First-principles data

Q: What does HSE03 give for a Cs-on-K substitution (Cs_K) (4-fold site) in K3TaO8 (space group I-42m) (1 out of 6)?
A: The calculated max. energy gap near E_F is 5.120 eV and the calculated energy separation between the highest filled and lowest empty states is 5.120 eV.

Task: estimate the HSE06@PBE result for a neutral Te vacancy defect (Vac_Te) (site 1 of 3) in a sheet of ordered BiSbS1.5Te1.5 (20-atom host supercell).
Answer: calculated max. energy gap near E_F 0.586 eV and calculated energy separation between the highest filled and lowest empty states 0.586 eV

Task: estimate the rVV10 result for a P-on-O substitution (P_O) (site 4 of 4) in ordered YTa0.5Nb0.5O4 (space group C2) (1 out of 16).
Answer: calculated max. energy gap near E_F 0.793 eV and calculated energy separation between the highest filled and lowest empty states 0.369 eV

Task: estimate the PBE0 result for a neutral Sr vacancy defect (Vac_Sr) in strontium monoselenide (SrSe) (space group Fm-3m) (32-atom host supercell).
Answer: calculated max. energy gap near E_F 2.714 eV, calculated energy separation between the highest filled and lowest empty states 0.780 eV and max. atomic spin moment m_s 0.123 μB
In experiments on undoped SrSe (NaCl type, Fm-3m), the band gap is 3.81 eV (single crystal, 2 K, indirect, X conduction band to Γ valence band).

Task: estimate the HSEsol result for GaSc3O6 (space group R-3).
Answer: calculated max. energy gap near E_F 6.059 eV and calculated energy separation between the highest filled and lowest empty states 6.059 eV

Q: What does r2SCAN meta-GGA give for ZnAlGaSe4 (space group I-4)?
A: The calculated max. energy gap near E_F is 2.545 eV and the calculated energy separation between the highest filled and lowest empty states is 2.545 eV.

Task: estimate the r2SCAN+rVV10 result for C substituting for N (site 1 of 2) in BN (space group P-6m2) (7.14% C).
Answer: calculated max. energy gap near E_F 3.133 eV and calculated energy separation between the highest filled and lowest empty states 0.484 eV
Experimentally, undoped BN (P-6m2) has an optical gap of 6.04 eV (deep-UV cryogenic micro-photoluminescence of the exciton).

Q: What does GGA-PBEsol give for a P-on-O substitution (P_O) (next to 2 Hf) in Ba3HfTi2O9 (space group Cmm2) (1 out of 18)?
A: The calculated max. energy gap near E_F is 1.255 eV and the calculated energy separation between the highest filled and lowest empty states is 0.114 eV.

Q: What does HSE06@PBE give for a neutral In-on-Al antisite in In2GaAlO6 (space group R3) (40-atom cell)?
A: The calculated max. energy gap near E_F is 3.725 eV and the calculated energy separation between the highest filled and lowest empty states is 3.725 eV.

Q: What does revPBE+D3(BJ) give for Bi2Se3O10 (space group C2/c)?
A: The calculated max. energy gap near E_F is 3.351 eV and the calculated energy separation between the highest filled and lowest empty states is 3.351 eV.

Q: What does HSE06 hybrid DFT give for a neutral Se-on-Mo antisite defect (Se_Mo) (site 2 of 3) in ordered W0.25Mo0.75Se2 (space group Pmm2) (24-atom host supercell)?
A: The calculated max. energy gap near E_F is 0.445 eV and the calculated energy separation between the highest filled and lowest empty states is 0.000 eV.

Q: What does r2SCAN meta-GGA give for SiGe (space group P-6m2)?
A: The calculated max. energy gap near E_F is 0.362 eV and the calculated energy separation between the highest filled and lowest empty states is 0.362 eV.
Experimentally, Si0.5Ge0.5 (alloy, amorphous) has an optical gap of 1.43 eV (film, hydrogenated a-Si,Ge:H, about 50 at.% Ge, magnetron sputtered, Tauc plot).